First-principles data

Crystal  Symmetry  System  Functional  Remark  Result  expt.
orthorhombic MgY2O4 (magnesium yttrium oxide)  Cmce, no. 64  -  HSE06 hybrid DFT  -  computed Eg^dir 5.751 eV  -
orthorhombic Br2CaClNa  Cmcm, no. 63  -  HSE06 hybrid DFT  -  computed Eg^dir 5.576 eV  -
hexagonal zinc telluride  P63mc, no. 186  +1.5% equibiaxial strain in (11-20)  DFT (PBEsol)  -  computed Eg^dir 1.104 eV  ZnTe (P63mc): band gap = 2.3 eV (nanostructure, micro-photoluminescence of single nanowires at room temperature)
monoclinic ordered Sn0.5Ge0.5Bi2Te4  Cm, no. 8  +1.5% axial strain in the [010] direction  HSE06@PBE  doubtful: the k-points may have missed a band edge, or a crossing of bands  computed Eg^dir 0.298 eV  -
tetragonal Al4BiP3  I-42m, no. 121  constrained to the Ga4P3Bi lattice  HSE06 hybrid DFT  -  computed Eg^dir 1.642 eV  -
monoclinic ordered Li2Si0.5Ge0.5S3  Cm, no. 8  +3% equibiaxial strain in (001)  HSE06 hybrid DFT  -  computed Eg^dir 2.451 eV; energy relative to the unstrained structure 7.733 meV/atom; avg. in-plane stress (+ = tension) 2.077 GPa  -
orthorhombic Ag2GeSSe2  Cmc21, no. 36  (001) in-plane biaxial strain of +2.4%, no out-of-plane cell relaxation  HSE06 hybrid DFT  -  computed Eg^dir 1.385 eV; energy relative to the unstrained structure 8.914 meV/atom; avg. in-plane stress (+ = tension) 2.201 GPa  -
triclinic C6H6N4O2  P-1, no. 2  -  r2SCAN meta-GGA  -  computed Eg^dir 2.798 eV  -